formula; space group; theory; result; observed
CuCaH; No. 63; anisotropic Eliashberg theory in PBEsol; superconducting transition temperature from anisotropic Eliashberg theory 0.2 K; -
Mo2O6·H2O; No. 9; r2SCAN; "crystal density 3.72 g cm⁻³; formation energy ΔE_cp relative to the most competing phases 46 meV atom⁻¹; E_coh 5.00 eV per atom"; -
potassium amide; No. 11; HSE06; theoretical direct band gap 3.58 eV; -
La2CuPdO2; R3m; PBE; "crystal density 6.93 g cm⁻³; formation energy ΔE_cp relative to the most competing phases 135 meV atom⁻¹; E_coh 5.66 eV per atom; electronic DOS g(E_F) 0.18 per eV per atom"; -
Be3SrO4; No. 190; HSE06; theoretical direct band gap 5.72 eV; -
HgPbO2; No. 166; optB86b-vdW; average volume per atom 20.8 Å3/atom; -
AlZnPt4Si; No. 123; r²SCAN, harmonic; "lowest Γ-point optical phonon frequency (r2SCAN, negative if imaginary) 67 cm⁻¹; max. phonon frequency at q = 0 (r2SCAN, without NAC) 384 cm⁻¹; lowest wavenumber of the cell-doubling phonons calculated with r2SCAN (negative if imaginary) 49 cm⁻¹; max. imag. phonon freq. (r2SCAN, listed as negative, 0 if none) 0 cm⁻¹; maximum phonon frequency (r2SCAN) 384 cm⁻¹; r²SCAN mean phonon frequency 173 cm⁻¹"; -
Pb3Zr5S; No. 193; r2SCAN; formation energy per atom -0.77 eV per atom; -
columbite-type Ti2ZrO6; -; r²SCAN with independent particles and HSE06's gap, at 589 nm; "Δn at 589 nm (for hν < direct E_g) 0.166; sub-direct-gap refractive index n(589 nm) 2.36"; -
BAsS4; No. 82; r2SCAN; "crystal density 2.87 g cm⁻³; formation energy ΔE_cp relative to the most competing phases 98 meV atom⁻¹; E_coh 3.68 eV per atom"; -
iridium ditelluride; No. 12; r2SCAN; average volume per atom 24.3 Å3/atom; IrTe2 (C2): volume = 23.77 Å³/atom (100 K, diffraction)
PdCs2I2Br4; No. 139; r²SCAN+rVV10; net spin moment 0.00 Bohr magnetons per atom; -
Nb3Bi; Pm-3n; phonons alone in PBEsol, at 300 K; electron MFP at 300 K 4.6 nm; -
ScCu2; I4/mmm; r²SCAN+rVV10; "flat-surface solar absorptance 49 %; quasi-static Q_LSPR (−ε_1/ε_2) at 633 nm 0.00; reflectance R at λ = 633 nm 44 %"; -
AlTi2N; No. 194; anisotropic Eliashberg theory in PBEsol; superconducting transition temperature from anisotropic Eliashberg theory 0.0 K; -
AlPtIrLi; No. 216; PBEsol; net spin moment 0.00 Bohr magnetons per atom; -